Calculated properties

Task: estimate the MACE-MPA-0 (machine-learned potential) result for In2GaAlS6 [P-6m2] (remark: without LO-TO splitting).
Answer: ω_max(Γ) 404 1/cm

Q: What does PET-OMat-S (machine-learned potential) give for FeRh₂Pd intermetallic [P4mm] (remark: without LO-TO splitting)?
A: The ω_max(Γ) is 231 1/cm.

Q: What does PET-OMat-S (machine-learned potential) give for In₃GaAsBi₃ [Pmm2] (remark: without LO-TO splitting)?
A: The ω_max(Γ) is 181 1/cm.

Q: What does AM05 give for AuAl₅S₈ (gold aluminum sulfide) [F4̄3m] (remark: without LO-TO splitting)?
A: The ω_max(Γ) is 475 1/cm.

Q: What does GGA-PBE give for β-SiC (ε_[110] = -3%, uniaxial) (remark: without LO-TO splitting)?
A: The ω_max(Γ) is 805 1/cm.
Experimentally, unstrained SiC (3C (zinc blende), F-43m) has a highest zone-centre phonon of 797.5 cm⁻¹ (292 K, FTIR reflectance).

Q: What does LDA give for NiW3 [Fm-3m] (remark: without LO-TO splitting)?
A: The ω_max(Γ) is 193 1/cm.

Task: estimate the MACE-MPA-0+D3(BJ) (machine-learned potential) result for CdCl₂ (cadmium chloride) [R3̄m] (remark: without LO-TO splitting).
Answer: ω_max(Γ) 229 1/cm

Q: What does MACE-MPA-0 (machine-learned potential) give for an isolated sheet of B₂PN (under an in-plane biaxial strain of +3%) (remark: doubtful: it relaxed to a cell whose proportions differ from the given one's by over 8%; without LO-TO splitting)?
A: The ω_max(Γ) is 884 1/cm.

Task: estimate the GGA-PBEsol result for HfTiSi₂ (hafnium titanium silicide) [Pmmm] (remark: without LO-TO splitting).
Answer: ω_max(Γ) 360 1/cm

Q: What does PET-OMat-S (machine-learned potential) give for LaScIr₄ intermetallic [F4̄3m] (remark: without LO-TO splitting)?
A: The ω_max(Γ) is 215 1/cm.

Q: What does LDA give for AlIn₂N₂As [P3m1] (remark: without LO-TO splitting)?
A: The ω_max(Γ) is 612 1/cm.

Q: What does SevenNet-l3i5 (machine-learned potential) give for NbTa₃ intermetallic [Cmmm] (remark: without LO-TO splitting)?
A: The ω_max(Γ) is 174 1/cm.

Q: What does MACE-MPA-0 (machine-learned potential) give for ScAlN₂ (scandium aluminum nitride) [P4/mmm] (biaxially strained by -0.8% in the (110) plane) (remark: without LO-TO splitting)?
A: The ω_max(Γ) is 571 1/cm.

Task: estimate the non-SCC DFTB (tight binding) result for w-BN [P6₃mc] (biaxially strained by +2.4% in the (0001) plane) (remark: without LO-TO splitting).
Answer: ω_max(Γ) 929 1/cm
As measured, unstrained BN (hexagonal, AA' stacking, P63/mmc) has a highest zone-centre phonon of 1366 cm⁻¹ (Raman spectroscopy).

Q: What does GGA-PBEsol give for Ba₂SnO₄ (barium tin oxide) [I4/mmm] (using the Ba₂PbO₄ cell parameters) (remark: without LO-TO splitting)?
A: The ω_max(Γ) is 508 1/cm.

Q: What does rev-vdW-DF2 give for WCrSe4 [P-6m2] (remark: without LO-TO splitting)?
A: The ω_max(Γ) is 386 1/cm.